DFT results

Compound	Symmetry	System	Theory	Remark	Result	lab value
NaCrSe2	R-3m	+0.75% uniaxial strain along [1-100]	PBEsol	-	largest atomic spin magnetic moment 2.798 μB; strain energy Es 0.259 meV per atom; uniaxial normal stress (compression negative) 0.674 GPa	unstrained NaCrSe2 (R-3m): ordered moment 2.3 μB (for Cr, neutron diffraction)
Mn4B6O15	P1	-	PBE+U	-	largest atomic spin magnetic moment 3.910 μB	-
MnRuCl6	-	2D sheet	RPBE	doubtful	largest atomic spin magnetic moment 3.712 μB	-
rhombohedral Fe2BiLaO6	R3	spins alternating (0001) planes	rVV10+U	-	largest atomic spin magnetic moment 4.134 μB	-
orthorhombic Mn2Cr2Bi2O9	Pbam	-	PBE+U	-	largest atomic spin magnetic moment 4.520 μB	-
tetragonal Ni2AsO5	I41/amd	-	PBE+U	-	largest atomic spin magnetic moment 1.660 μB	-
rhombohedral Bi2MnTe4	R-3m	-	PBE+D3(BJ)	not the ground state	largest atomic spin magnetic moment 4.250 μB	ordered moment 4.04 μB (for Mn, 10 K, neutron powder diffraction)
trigonal FeCdAgF6	P321	-	r2SCAN	-	largest atomic spin magnetic moment 4.290 μB	-
monoclinic Co2GeWO7	Cm	-	PBEsol	-	largest atomic spin magnetic moment 2.479 μB	-
melilite-type CoBa2Si2O7	-	spins alternating (100) planes	PBEsol	-	largest atomic spin magnetic moment 2.527 μB; ΔE vs. the FM-initialized calculation -11.84 meV per Co atom	-
LiFePO4	R-3	+1.5% biaxial strain in the (0001) plane	PBEsol	not the ground state	largest atomic spin magnetic moment 3.396 μB	unstrained LiFePO4 (Pnma): ordered moment 4.09 μB (for Fe)
CrVCl6	-	2D sheet, -0.5% uniaxial strain in its plane, at right angles to a shortest lattice vector	HSE06	-	largest atomic spin magnetic moment 2.952 μB	-